Relaxed structures from a DFT study of Ga on Sn's site in SnO2 (P42/mnm)

They can include metastable forms and reference structures, such as a clean host or a free molecule. Learned potentials proposed many of the starting structures, and made any amorphous part.

A periodic cell (GaO48Sn23, charge +1, net moment 2 μB), relaxed in DD-RSH-CAM:
72
Lattice="9.5187 0 0 0 9.5187 0 0 0 9.6027" pbc="T T T"
O 1.406 1.389 0.01
O 1.467 6.205 0.023
O 8.049 8.037 0.005
O 3.288 8.061 0.024
O 8.629 0.882 1.526
O 3.8 0.915 1.585
Sn 7.16 2.353 1.587
O 0.927 3.806 1.582
O 5.69 3.813 1.598
O 3.883 5.618 1.599
O 8.608 5.676 1.602
Sn 2.477 7.035 1.597
Sn 7.134 7.137 1.594
O 0.914 8.567 1.552
O 5.666 8.597 1.601
Sn 2.446 2.444 1.653
Sn 9.444 0.087 3.227
O 6.229 1.446 3.195
O 1.466 1.451 3.172
O 3.326 3.311 3.235
O 8.074 3.269 3.195
Sn 9.511 4.747 3.198
Sn 4.813 4.753 3.215
O 1.458 6.218 3.177
O 6.243 6.23 3.199
O 3.28 8.062 3.175
O 8.087 8.071 3.178
Sn 4.758 9.515 3.199
O 3.83 0.912 4.793
O 8.589 0.944 4.841
Sn 2.375 2.37 4.798
Sn 7.122 2.388 4.809
O 0.923 3.833 4.793
O 5.694 3.86 4.814
O 3.848 5.707 4.783
O 8.605 5.68 4.792
Sn 2.358 7.155 4.796
Sn 7.158 7.153 4.8
O 0.902 8.634 4.783
O 5.677 8.595 4.795
Sn 0.015 -0.001 6.445
O 1.473 1.475 6.407
O 6.194 1.463 6.402
O 3.318 3.326 6.362
O 8.057 3.303 6.403
Sn 4.756 4.808 6.399
Sn 9.517 4.755 6.396
O 1.447 6.229 6.402
O 6.228 6.234 6.398
O 3.268 8.074 6.406
O 8.064 8.063 6.404
Sn 4.751 9.51 6.398
Sn 2.437 2.44 7.938
O 3.798 0.914 8.019
O 8.582 0.924 8.019
Sn 7.137 2.375 7.995
O 0.924 3.812 8.016
O 5.667 3.834 7.984
O 3.821 5.684 8.016
O 8.611 5.676 7.998
Sn 7.142 7.137 7.998
Sn 2.334 7.174 8.015
O 5.667 8.599 8
O 0.874 8.631 8.076
Ga 9.259 9.467 9.494
O 6.207 1.46 9.597
O 3.288 3.276 9.597
O 8.057 3.301 9.597
Sn 4.797 4.74 9.585
Sn 9.506 4.762 9.6
O 6.226 6.212 9.598
Sn 4.768 9.513 9.6
